DFT results

formula & space group & system & method & remark & result & experiment \\
\hline
BAlN$_{2}$ & #31 & (010) face, t$_{film}$ = 20.2 Å & RPBE & - & VBM depth below vacuum 4.58 eV & - \\
InAl$_{2}$PAs$_{2}$ & #8 & - & PBE+D4 & - & calculated minimum direct band gap 1.369 eV & - \\
Ga$_{4}$NP$_{3}$ & #115 & point defect V$_\text{P}^{0}$ (site 1 of 2), supercell size: 32 atoms & r2SCAN & - & calculated largest eigenvalue gap in the neighborhood of the Fermi level 0.501 eV; calculated gap between the highest occupied and lowest unoccupied levels 0.000 eV & - \\
Ta$_{4}$NbC$_{5}$ & #12 & (100) face, t$_{film}$ = 13.7 Å & PBE & - & specific surface energy 3.27 J/m2 & - \\
Zr4CN3 & C2/m & (010) surface, 6.4 Å film & PBE & - & WF 3.37 eV & - \\
hcp Re & - & (11$\bar{2}$0) face, t$_{film}$ = 9.6 Å & PBEsol & - & near-Fermi-level density of states (DOS, window half-width ≈ 0.2 eV) 0.748 states/eV per atom & - \\
GaAl$_{2}$As$_{2}$Sb & #156 & (11$\bar{2}$0) face, t$_{film}$ = 8.3 Å & PBEsol & - & specific surface energy 0.63 J/m2 & - \\
SiGeP$_{2}$Br$_{2}$ & #5 & - & r2SCAN+rVV10 & doubtful: it includes the strain energy of another functional's geometry & energy of mixing ΔE$_{mix}$ (reference states: SiPBr and GePBr, both in space group Ima2) -33.63 meV/atom & - \\
Ni$_{3}$Au$_{2}$ & #166 & (10$\bar{1}$1) face, t$_{film}$ = 7.0 Å & EAM (force field) & - & specific surface energy 1.35 J/m2 & - \\
TiSe & #62 & (100) face, t$_{film}$ = 12.8 Å & PBEsol & - & mean nearest-neighbor separation 2.533 Å; slab thickness d between the centres of the outermost atoms 12.45 Å; closest atom–atom distance 2.496 Å & - \\
WMoN2 & Imm2 & (100) surface, 5.7 Å film & MACE-MPA-0 (machine-learned potential) & - & specific surface energy 2.04 J/m2 & - \\
HfGa2-type TiAl$_{2}$ & - & (001) face, t$_{film}$ = 6.1 Å & PBE & - & WF 4.22 eV & - \\
CdHgBe$_{2}$S$_{4}$ & #156 & (11$\bar{2}$0) face, t$_{film}$ = 3.7 Å & PBEsol & - & VBM depth below vacuum 6.10 eV & - \\
Al$_{3}$GaO$_{6}$ & #8 & point defect V$_\text{O}^{0}$ (site 6 of 6), 30-atom cell, chemical potentials of the pure elements & PBEsol & - & E$_{form}$ 6.48 eV & - \\
InAlNSb & #156 & - & PBE & - & cell length a 3.941 Å; c-axis lattice parameter 6.617 Å & - \\
Sb$_{4}$Se$_{3}$Te$_{3}$ & #6 & point defect Cl$_\text{Se}$ (site 1 of 3), 16.7% Cl doping & PBE+D3(BJ) & - & cell length a 7.197 Å; unit-cell edge length b 4.266 Å; c-axis lattice parameter 9.763 Å; average of the 3 shortest interatomic distances from the doping site 2.910 Å; relative change in volume per atom 0.864 % & - \\
NbMoS$_{2}$Se$_{2}$ & #156 & point defect As$_\text{Se}$ (next to 3 Mo), substituted fraction x = 1/8 & PBE+D3(BJ) & - & cell length a 3.290 Å; c-axis lattice parameter 12.15 Å; average of the 3 shortest interatomic distances from the doping site 2.567 Å; relative change in volume per atom -0.595 % & - \\
NbWSe2Te2 & P-6m2 & neutral Se vacancy, 24-atom cell & rVV10 & doubtful: the average over energy may be far from the value at the Fermi level itself, and can even change the other way & near-Fermi-level density of states (DOS, window half-width ≈ 0.4 eV) 0.640 states/eV per atom & - \\
InBP$_{2}$ & #156 & point defect B$_\text{P}^{0}$ (3-fold site), 36-atom cell, chemical potentials of the pure elements & r2SCAN & - & E$_{form}$ 1.99 eV & - \\
LiCuAl$_{10}$O$_{16}$ & #10 & - & r2SCANh & doubtful & calculated largest eigenvalue gap in the neighborhood of the Fermi level 2.122 eV & - \\
Si6C5Ge & Cm & Ga substituting for Si (site 2 of 6), 5.56% Ga & WC & - & near-Fermi-level density of states (DOS, window half-width ≈ 0.4 eV) 0.073 states/eV per atom & - \\
K$_{2}$MgZnF$_{6}$ & #139 & point defect Na$_\text{K}$, substituted fraction x = 1/6 & PBE+D4 & - & calculated largest eigenvalue gap in the neighborhood of the Fermi level 5.361 eV; calculated gap between the highest occupied and lowest unoccupied levels 5.361 eV & - \\
SnGe7Se5Te2S & Pm & - & rSCAN & - & calculated VBM–CBM gap 0.66 eV & - \\
Y$_{2}$GaSn$_{2}$As & #38 & (010) face, t$_{film}$ = 4.4 Å & PBE & - & specific surface energy 0.64 J/m2 & - \\
Zn$_{2}$SSe & #156 & (11$\bar{2}$0) face, t$_{film}$ = 5.9 Å & PBEsol+D3(BJ) & doubtful: it includes the strain energy of another functional's geometry & specific surface energy 0.76 J/m2 & - \\
TaNbO5 & Pm & Mo substituting for Ta, 1 in 4 & PBEsol & - & total spin magnetic moment of the cell 1 μ_B; largest single-site spin moment (m$_{max}$) 0.436 μ_B & - \\
gamma-Si$_{3}$N$_{4}$ & - & point defect V$_\text{N}^{0}$, supercell size: 28 atoms & PBEsol & doubtful & total spin magnetic moment of the cell 0.304 μ_B; largest single-site spin moment (m$_{max}$) 0.093 μ_B & - \\
In & Im-3m & - & CHGNet 0.3.0 (machine-learned potential) & - & volume per atom 28.1 Å³ per atom & In (I4/mmm): volume = 26.02 Å³/atom (diffraction) \\
WMoSe$_{2}$Te$_{2}$ & #156 & point defect Se$_\text{W}^{0}$, 24-atom cell, chemical potentials of the pure elements & PET-OMat-S (machine-learned potential) & doubtful: it includes the strain energy of another functional's geometry & E$_{form}$ 3.21 eV & - \\
Mg$_{4}$Zn$_{3}$O$_{7}$ & #12 & - & r2SCAN+D3(BJ)-ATM & - & orientationally averaged effective hole mass (harmonic average) 1.422 mₑ & - \\
InGa4As4Sb & R3m & (11-20) surface, 6.2 Å film & HSEsol & - & calculated minimum direct band gap 0.928 eV & - \\
TaNb & - & (100) film, about 10 Å thick ({100} on the underlying cubic axes), with Ti for the outermost Nb & PBEsol & - & mean nearest-neighbor separation 2.758 Å; separation of the outermost nuclei along the surface normal 7.881 Å; nearest-neighbor distance between a substituted site and the rest of the film 2.748 Å & - \\